{"formula": "zirconium ruthenium carbide (ZrRu₃C)", "sg": "Pm-3m, no. 221", "xc": "DFT-PBE", "remark": "without LO-TO splitting", "top optical phonon [cm-1]": 508}
{"formula": "Hg2 S3 Se1 Zn2", "sg": "P3m1, no. 156", "xc": "DFT-PBEsol", "remark": "without LO-TO splitting", "top optical phonon [cm-1]": 323}
{"formula": "fluorite-type PtSn₂", "xc": "DFT-PBE", "remark": "without LO-TO splitting", "top optical phonon [cm-1]": 134}
{"formula": "barium calcium niobium oxide (BaCaNb₂O₆)", "sg": "Amm2, no. 38", "xc": "SevenNet-0 (machine-learned potential)", "remark": "without LO-TO splitting", "top optical phonon [cm-1]": 637}
{"formula": "InTe (indium(II) telluride)", "sg": "Fm-3m, no. 225", "case": "pressurized to 1 GPa", "xc": "PET-OMat-S (machine-learned potential)", "remark": "without LO-TO splitting", "top optical phonon [cm-1]": 73}
{"formula": "intermetallic Tc₂Al", "sg": "I4/mmm, no. 139", "case": "-0.75% [001] uniaxial strain", "xc": "DFT-PBEsol", "remark": "without LO-TO splitting", "top optical phonon [cm-1]": 349}
{"formula": "Hf1 S7 Se1 Sn3", "sg": "P3m1, no. 156", "xc": "PET-MAD-S 1.6+D3(BJ) (machine-learned potential)", "remark": "without LO-TO splitting", "top optical phonon [cm-1]": 370}
{"formula": "ordered Si₀.₂₅Ge₀.₇₅", "sg": "P-4m2, no. 115", "xc": "GFN1-xTB (tight binding)", "remark": "without LO-TO splitting", "top optical phonon [cm-1]": 317}
{"formula": "AgO (argentic oxide)", "sg": "P4₂/mmc, no. 131", "case": "(001) plane strained biaxially by +1.5%, remaining dimensions unchanged", "xc": "DFT-PBEsol", "remark": "without LO-TO splitting", "top optical phonon [cm-1]": 453}
{"formula": "HfTaN2", "sg": "P-6m2", "case": "at 2 GPa", "xc": "DFT-PBEsol", "remark": "without LO-TO splitting", "top optical phonon [cm-1]": 672}
{"formula": "Cu2WS4", "case": "sheet, +1% biaxial strain in its plane", "xc": "DFT-r2SCAN", "remark": "without LO-TO splitting", "top optical phonon [cm-1]": 459}
{"formula": "ordered Sn₀.₁₂₅Si₀.₈₇₅", "sg": "P-43m, no. 215", "case": "biaxially strained by +1% in the (001) plane", "xc": "DFT-PBE", "remark": "without LO-TO splitting", "top optical phonon [cm-1]": 464}
{"formula": "SnGeSb4Te8", "sg": "C2/m", "xc": "MACE-MPA-0 (machine-learned potential)", "remark": "without LO-TO splitting", "top optical phonon [cm-1]": 141}
{"formula": "Ge1 Si4 Sn1", "sg": "P3m1, no. 156", "case": "-1.5% [1-100] uniaxial strain", "xc": "DFT-PBE", "remark": "without LO-TO splitting", "top optical phonon [cm-1]": 457}
{"formula": "Mo1 Nb1 S2 Se2", "sg": "Cm, no. 8", "xc": "GFN1-xTB (tight binding)", "remark": "without LO-TO splitting", "top optical phonon [cm-1]": 351}
{"formula": "hcp zinc metal", "case": "under uniaxial strain of +2% in the [0001] direction, other dimensions fixed", "xc": "PET-OMat-S (machine-learned potential)", "remark": "doubtful: it relaxed to a cell whose proportions differ from the given one's by over 8%; without LO-TO splitting", "top optical phonon [cm-1]": 153, "experiment": "unstrained Zn (hcp, P63/mmc): highest zone-centre phonon = 4.57 THz (80 K, Γ3+ mode)"}
{"formula": "ordered Sn₀.₃Ge₀.₁Si₀.₆", "sg": "R3m, no. 160", "xc": "GFN1-xTB (tight binding)", "remark": "without LO-TO splitting", "top optical phonon [cm-1]": 451}
{"formula": "CoPt", "sg": "Pm-3m", "xc": "revTPSS", "remark": "without LO-TO splitting", "top optical phonon [cm-1]": 223}
{"formula": "rubidium nitride (RbN₂)", "sg": "I4/mmm, no. 139", "case": "biaxially strained by +1.5% in the (100) plane", "xc": "PET-OMat-S (machine-learned potential)", "remark": "without LO-TO splitting", "top optical phonon [cm-1]": 1935}
{"formula": "Cl2 I1 Li1", "sg": "R-3m, no. 166", "xc": "PBEsol+D3(BJ)", "remark": "without LO-TO splitting", "top optical phonon [cm-1]": 431}
{"formula": "lithium magnesium zirconium oxide (Li₂MgZrO₄)", "sg": "I-4m2, no. 119", "case": "-0.8% [001] uniaxial strain", "xc": "PET-MAD-S 1.6 (machine-learned potential)", "remark": "without LO-TO splitting", "top optical phonon [cm-1]": 549}
{"formula": "NaCsTe", "sg": "P4/nmm", "xc": "DFT (LDA)", "remark": "without LO-TO splitting", "top optical phonon [cm-1]": 179}
{"formula": "As1 Bi1 O6 Pb2", "sg": "P4/mmm, no. 123", "xc": "DFT-PBE", "remark": "without LO-TO splitting", "top optical phonon [cm-1]": 586}
{"formula": "HgSe (mercury(II) selenide)", "sg": "P3₂21, no. 154", "xc": "DFT-PBE", "remark": "without LO-TO splitting", "top optical phonon [cm-1]": 220, "experiment": "HgSe (F-43m): highest zone-centre phonon = 133 cm⁻¹ (90 K, Raman scattering)"}